With LDA, we obtain for Bi2AuMg4Sb3 in Pm (+1.2% uniaxial strain along [100]) (remark: doubtful) a density of states within about 0.2 eV of the Fermi level of 0.090 states/eV per atom.
With GGA-PBE, we obtain for a 2D sheet of ordered W0.5Mo0.5S2 (+0.5% biaxial strain in its plane) an electron effective mass of 0.38 electron masses.
With MACE-MPA-0 (machine-learned potential), we obtain for Ru2AlKO6 in Imm2 (+1% biaxial strain in the (001) plane) an energy relative to the unstrained cell of 1.706 meV/atom and a mean in-plane stress, positive in tension of 2.451 GPa.
Calculations on ZrPtS4 in C2/m with LDA yield an electron effective mass of 0.89 electron masses.
Calculations on Mo3TaS8 in P-6m2 with rev-vdW-DF2 yield a volume of 18.2 Å³ per atom.
With r²SCAN, we obtain for 3R-AlCuO2 (+0.8% biaxial strain in the (0001) plane) a computed band gap of 2.25 eV.
Calculations on wurtzite CdTe with GGA-PBEsol yield an electron effective mass of 0.05 electron masses. Measurements on CdTe (zincblende, F-43m) find an electron mass of 0.11 m_e (300 K).
With GGA-PBEsol, we obtain for VBaO2S in Pmm2 (+2.25% uniaxial strain along [010]) a computed band gap of 0.00 eV.
With GGA-PBEsol, we obtain for a 2D sheet of CdI2 (+3% biaxial strain in its plane) an ionization energy of 6.49 eV.
Calculations on antifluorite Li2Se in Fm-3m with PBE+D3(BJ) yield a lowest optical phonon at the zone centre (negative if imaginary) of 308.3 cm⁻¹.
Calculations on L12-ordered AuFe3 with EAM (force field) yield a volume of 12.9 Å³ per atom.
Calculations on AlGaIn2P4 in Pmm2 with GGA-PBEsol yield a lowest optical phonon at the zone centre (negative if imaginary) of 64.90 cm⁻¹.
With PET-OMat-S (machine-learned potential), we obtain for WSn2 in P6222 a volume of 19.9 Å³ per atom.
With MACE-MPA-0+D3(BJ) (machine-learned potential), we obtain for beta-AlGaO3 in C2/m (+2.4% biaxial strain in the (010) plane) a volume of 10.6 Å³ per atom.
Calculations on SnPbSSe in Amm2 with LDA yield a volume of 24.6 Å³ per atom.
With GGA-PBEsol, we obtain for CrFe2Co in I4/mmm (remark: doubtful) a magnetic moment of 0.35 μB per atom.
Calculations on HfMnLa2O6 in P4/mmm (at 6 GPa) with GGA-PBEsol yield a lattice constant a of 3.960 Å, a lattice constant c of 7.802 Å, a density of 8.242 g/cm³, a mean distance to the nearest neighbour of 2.078 Å, a shortest distance from Hf to its first shell of neighbours of 1.980 Å and a longest distance from Hf to its first shell of neighbours of 2.020 Å.
With MACE-MPA-0 (machine-learned potential), we obtain for NbMoN2 in I41/amd (remark: without LO-TO splitting) a highest zone-center phonon of 404 cm⁻¹.
Calculations on ZnCdSSe in P3m1 (+1% biaxial strain in the (0001) plane) with GW (G₀W₀@LDA) yield a computed smallest direct gap of 1.819 eV. Experiment gives Cd0.5Zn0.5S0.5Se0.5 (wurtzite, P63mc) a band gap of 2.43 eV (film, 300 K, optical transmission).
With LDA, we obtain for B2 CoSi (remark: doubtful: it includes the strain energy of another functional's geometry) an energy relative to the P213 structure of 223.1 meV/atom.
Calculations on AlB6N4As3 in Cm with PET-MAD-S 1.6 (machine-learned potential) (remark: doubtful: it relaxed to a cell whose proportions differ from the given one's by over 8%) yield a volume of 10.0 Å³ per atom.
With GGA-PBE, we obtain for MoTa5C6 in C2/m (at 10 GPa) a density of states within about 0.4 eV of the Fermi level of 0.334 states/eV per atom.
Calculations on Nb6RhPt in P4/mmm with r²SCAN yield a volume of 17.2 Å³ per atom.
Calculations on Al2Ge2O5 in P-3m1 with rev-vdW-DF2 (remark: doubtful) yield a lattice constant c of 13.00 Å.